mBJ run on CuPt-ordered In₀.₅Ga₀.₅As [R3m], neutral As-on-In antisite, calculated in a cell of 28 atoms finished: computed widest gap near the Fermi level = 0.381 eV, computed gap between filled and empty levels = 0.166 eV; vs lab value: In0.5Ga0.5As (alloy, F-43m): band gap 0.72 eV (polycrystal, 300 K, direct, n = 5e16 to 2.5e18 cm-3, photoconductivity)
LDA run on MgGe₂Br₆ [P3̄m1], Ga-on-Ge substitution, substituted fraction x = 1/8 (remark: doubtful: the moment doesn't fit the electron count, so bands are partly filled on this k-mesh) finished: computed widest gap near the Fermi level = 1.107 eV, computed gap between filled and empty levels = 0.000 eV
r2SCANh run on Cs₄IrPtF₁₂ [P3̄m1], neutral Cs vacancy defect (site 2 of 2), calculated in a cell of 36 atoms finished: computed widest gap near the Fermi level = 1.579 eV, computed gap between filled and empty levels = 0.000 eV, net spin moment of the cell = 3 μB, largest spin moment on one atom = 0.785 μB
HSE03 run on Ti2SiGeO8 [Immm] finished: computed widest gap near the Fermi level = 2.539 eV, computed gap between filled and empty levels = 2.539 eV
HSE06@PBE run on SnSSe [I41md] finished: computed widest gap near the Fermi level = 1.246 eV, computed gap between filled and empty levels = 1.246 eV; vs lab value: SnSSe (alloy, P-3m1): band gap 1.59 eV (nanostructure, diffuse reflectance)
r2SCAN run on wurtzite magnesia, neutral Mg vacancy defect, calculated in a cell of 36 atoms finished: computed widest gap near the Fermi level = 3.740 eV, computed gap between filled and empty levels = 0.000 eV; vs lab value: undoped MgO (rock-salt, Fm-3m): band gap 7.8 eV (approximate)
r2SCAN run on ilmenite-type sodium bismuthate(V), Ag-on-Na substitution, substituted fraction x = 1/6 (remark: doubtful) finished: computed widest gap near the Fermi level = 0.719 eV; vs lab value: undoped NaBiO3 (R-3): optical gap 2.6 eV (at an unstated temperature)
PBEsol run on In₂AlP₃ [P3m1], Zn-on-In substitution (site 1 of 2), substituted fraction x = 1/8 finished: computed widest gap near the Fermi level = 1.229 eV, computed gap between filled and empty levels = 0.000 eV
PBE run on half-Heusler YPdSb finished: computed widest gap near the Fermi level = 0.226 eV, computed gap between filled and empty levels = 0.226 eV
LDA run on LiNbO3-type manganese(II) titanate finished: computed widest gap near the Fermi level = 0.843 eV, computed gap between filled and empty levels = 0.843 eV
revPBE+D3 run on zinc-blende indium(III) phosphide finished: computed widest gap near the Fermi level = 0.507 eV, computed gap between filled and empty levels = 0.507 eV; vs lab value: band gap 1.35 eV (cubic (-43m))
LDA run on ScInAl2N4 [P3m1], neutral Sc-on-Al antisite (site 2 of 2), 32-atom cell finished: computed widest gap near the Fermi level = 1.655 eV, computed gap between filled and empty levels = 1.655 eV